Computed values

Crystal, Space group, Functional, Cell volume per atom [Å³ per atom], observed
InAlCuSc, "Pmmm, no. 47", r2SCAN, 17.8, -
Sn4PtIrCaSr, "Amm2, no. 38", r2SCAN, 23.6, -
WMoZrO8, "Cm, no. 8", PET-OMat-S (machine-learned potential), 17.8, -
Mg2Ge, "P-62m, no. 189", PBEsol, 19.8, -
Mg2Ir3Zn3, Amm2, MACE-MPA-0 (machine-learned potential), 15.4, -
Cu2Cs2SSe, "Amm2, no. 38", HSE06, 36.3, -
As2OS2, "P1, no. 1", rVV10, 21.1, -
Zr2Ir2FeNiAl2, P-4m2, PBEsol, 14.7, -
TaLuO4, "C2/m, no. 12", HSE06, 14.8, TaLuO4 (P2/c): volume = 11.92 Å³/atom (diffraction)
GaAl5IrCa, "P4mm, no. 99", SevenNet-0 (machine-learned potential), 19.3, -
Ru3Ti5, "P4/mmm, no. 123", r2SCAN, 14.9, -
Al2In3Ti3, "P-62m, no. 189", PET-OMat-S (machine-learned potential), 18.8, -
Cd2Li2KCsO4, "Cm, no. 8", SevenNet-l3i5 (machine-learned potential), 17.4, -
AuFeLa3, "C2/m, no. 12", PBEsol, 26.2, -
CdFe4Ta, "F-43m, no. 216", PBEsol, 12.8, -
Y4SbP2Bi, "P4/mmm, no. 123", r2SCAN, 26.9, -